Calculated properties

Formula; Symmetry; Case; experiment; Functional; Remark; Result
C7Sn; #215; -; -; DFT (PBE); -; "volumetric mass density 5.165 g/cm3; mean nearest-neighbor separation 1.718 Å; a-axis length 4.025 Å; mean distance between the carbon site and the 4 closest atoms 1.723 Å"
AlAsBN; #156; -; -; rev-vdW-DF2; -; E_form -0.03 eV atom⁻¹
TiAl; P-6m2; +2% biaxial strain in the (0001) plane; -; PET-OMat-S (machine-learned potential); -; frequency of the lowest Γ-point optical mode (negative values denote imaginary frequencies) 176.4 1/cm
AlGa2InSb4; #8; -; -; PET-OMat-S (machine-learned potential); -; frequency of the lowest Γ-point optical mode (negative values denote imaginary frequencies) 33.37 1/cm
GeSi3; #156; keeping the SnSi3 lattice; -; PET-MAD-S 1.6 (machine-learned potential); -; frequency of the lowest Γ-point optical mode (negative values denote imaginary frequencies) 70.83 1/cm
CGeSi2; #25; -; -; r2SCAN meta-GGA; without LO-TO splitting; highest optical phonon frequency at Γ 610 1/cm
4H-silicon carbide; -; at 10 gigapascals; "SiC (4H, P63mc) at ambient pressure: a = 3.08 Å (may contain about 1 at% Al, X-ray diffraction); SiC (mixed 4H and 6H, P63mc) at ambient pressure: density = 3.21 g/cm³ (ceramic, sintered with 1.5 wt% C added, about 0.6 wt% O in powder)"; DFT (PBEsol); -; "a-axis length 3.034 Å; c-axis length 9.929 Å; volumetric mass density 3.364 g/cm3; mean nearest-neighbor separation 1.858 Å; shortest bond length from Si to its first coordination sphere 1.856 Å; longest Si–X distance (X = first-shell neighbor) 1.867 Å"
NaPSr; #189; +1% (0001) biaxial strain; -; PET-MAD-S 1.6 (machine-learned potential); -; atomic volume 25.7 A^3/atom
rock salt lead selenide; #225; -; volume = 28.45 Å³/atom (120 K, diffraction); DFT-LDA; -; atomic volume 27.4 A^3/atom
PbCdI4; R-3m; -; -; PBE+D3(BJ); -; frequency of the lowest Γ-point optical mode (negative values denote imaginary frequencies) 15.79 1/cm
FeMn3Si4; #146; -; -; DFT (PBE); -; net magnetization 0.37 Bohr magnetons per atom
AlAs3GaIn; #156; -; -; PET-OMat-S (machine-learned potential); -; "polycrystalline shear modulus in the Voigt-Reuss-Hill approximation 32.60 GPa; VRH-averaged elastic modulus E 82.02 GPa; C11 103.9 GPa; C12 34.65 GPa; C13 28.30 GPa; C33 118.2 GPa"
Cu3Ni2; #12; -0.75% (100) biaxial strain; -; DFT (PBEsol); -; "longest Ni–X distance (X = first-shell neighbor) 2.508 Å; out-of-plane strain normal to (100) 0.696 %"
InSc2BN4; Cm; +0.75% biaxial strain in the (010) plane; -; DFT (PBEsol); -; "a-axis length 11.48 Å; lattice parameter b 3.403 Å; c-axis length 5.780 Å; volumetric mass density 4.544 g/cm3; mean nearest-neighbor separation 1.834 Å; shortest bond length from Sc to its first coordination sphere 2.015 Å"
tin disulfide; -; atomically thin sheet, uniaxial ε = +2% along the shortest lattice translation; -; DFT (PBE); -; theoretical bandgap energy 1.45 eV
K4InTaCl12; R-3m; -1.5% biaxial strain in the (0001) plane; -; DFT (PBEsol); -; atomic volume 27.4 A^3/atom